| crystal | space group | system | method | remark | result | experimental value |
|---|---|---|---|---|---|---|
| rock-salt TiN | Fm-3m | - | GFN1-xTB (tight binding) | - | atomic volume 9.2 A^3/atom | volume 9.49 Å³/atom (diffraction) |
| HfNiSn half-Heusler | - | - | PET-OMat-S (machine-learned potential) | - | atomic volume 18.9 A^3/atom | volume 18.77 Å³/atom (diffraction) |
| cubic Na2Se (sodium selenide) | Fm-3m | at the lattice parameters of Na2S | GGA-PBE | - | hole effective mass (harmonic mean over directions) 0.725 mₑ | - |
| 3C-SiC | F-43m | - | GGA-PBEsol | without LO-TO splitting | highest phonon wavenumber at q = 0 (without LO–TO splitting) 786 1/cm | highest zone-centre phonon 797.5 cm⁻¹ (3C (zinc blende), 292 K, FTIR reflectance) |
| rock-salt LiBr | Fm-3m | at 5 GPa | r²SCAN | - | computed smallest valence-to-conduction band gap at the same k-point 6.668 eV | LiBr (Fm-3m) at ambient pressure: band gap 7.9 eV |
| cubic Laves phase CaPt2 | - | - | revPBE | - | atomic volume 19.5 A^3/atom | - |
| 2H-LiNbS2 | - | at 12 GPa | PET-OMat-S (machine-learned potential) | - | atomic volume 14.2 A^3/atom | LiNbS2 (P63/mmc) at ambient pressure: volume 15.49 Å³/atom (diffraction) |
| AlB2-type LuB2 | P6/mmm | - | revPBE+D3(BJ) | doubtful | C13 78.56 GPa | - |
| hexagonal WSiC2 | P63mc | - | GGA-PBEsol | - | atomic volume 11.5 A^3/atom | - |
| Bi2O2S | P-3m1 | - | PET-OMat-S+D3(BJ) (machine-learned potential) | - | atomic volume 18.3 A^3/atom | - |
| MgZnTe2 | P-4m2 | -3% biaxial strain in the (001) plane | GGA-PBE | - | atomic volume 30.9 A^3/atom | - |
| cubic Ba2InVO6 (barium indium vanadium oxide) | Fm-3m | - | SevenNet-l3i5 (machine-learned potential) | without LO-TO splitting | highest phonon wavenumber at q = 0 (without LO–TO splitting) 725 1/cm | - |